DFT results

When AgTlSe [P4/mmm, No. 123] (at 15 GPa) is calculated with PW91, the density of electronic states g(E) within roughly 0.2 eV on either side of the Fermi level is 0.370 states/eV per atom.
When Ta2LuYO8 [P2, No. 3] (+3% [100] uniaxial strain) is calculated with MACE-MPA-0 (machine-learned potential), the atomic volume is 12.6 Å³/atom.
We ran r²SCAN+D3(BJ) on TiHf3Se8 [C2/m, No. 12] (strained +3% in shear between [100] and [010]) and found that its elastic strain energy is 0.869 meV/atom and its shearing stress is 0.393 GPa.
When Lu2Si2O7 [Fd-3m, No. 227] (-0.5% [110] uniaxial strain) is calculated with HSE06@PBE, the computed energy band gap is 7.19 eV. In the lab, unstrained Lu2Si2O7 (C2/m) shows an optical gap of 7.15 eV (10 K, exciton peak in synchrotron VUV luminescence excitation).
We ran PBEsol on Nb2ZrN3 [P-3m1, No. 164] and found that its density of electronic states g(E) within roughly 0.2 eV on either side of the Fermi level is 0.403 states/eV per atom.
When spinel In5CuS8 is calculated with PBE, the density of electronic states g(E) within roughly 0.4 eV on either side of the Fermi level is 0.050 states/eV per atom.
We ran rSCAN on Al2Cr2NbTaC2 [P3m1, No. 156] and found that its computed energy band gap is 0.00 eV.
We ran LDA on Zr5C3Si2 [R-3m, No. 166] (at 12 GPa) and found that its computed energy band gap is 0.00 eV.
When GeBiIn3Te7 [P3m1, No. 156] is calculated with LDA, the heat of formation is -0.21 eV atom⁻¹.
We ran LDA on MgZnSe2 [R3m] and found that its computed Eg^dir is 1.591 eV.
We ran PBE+D3(BJ) on WS2 [P63/mmc, No. 194] (-2% biaxial strain parallel to (0001)) and found that its cell parameter a is 3.091 Å, its c-axis lattice parameter is 12.22 Å, its density ρ is 8.144 g/cm³, its mean NN distance is 2.395 Å, its distance from sulfur to the closest atom in its first coordination shell is 2.395 Å and its first-shell S bond distance (max.) is 2.395 Å. When unstrained WS2 (hexagonal, P63/mmc) is measured, the density is 7.5 g/cm³ (298 K). When unstrained WS2 (tungstenite, P63/mmc) is measured, a = 3.18 Å.
When YCd2Ge2 [P-3m1] is calculated with LDA, the atomic volume is 21.8 Å³/atom.
We ran LDA on SnGeSe4 [P2/m, No. 10] and found that its atomic volume is 22.9 Å³/atom.
We ran PBE on FeSi [Fm-3m] (remark: not the ground state; doubtful: it includes the strain energy of another functional's geometry) and found that its heat of formation is 0.28 eV atom⁻¹. In the lab, FeSi (P213) shows a formation enthalpy of -78.8 kJ/mol (298.15 K).
When hcp Ag is calculated with SCAN, the density of electronic states g(E) within roughly 0.2 eV on either side of the Fermi level is 0.277 states/eV per atom and the avg. Fermi velocity vF is 13.62 10⁵ m/s.
When GeSn4C [P3m1] is calculated with PBEsol, the computed energy band gap is 0.00 eV.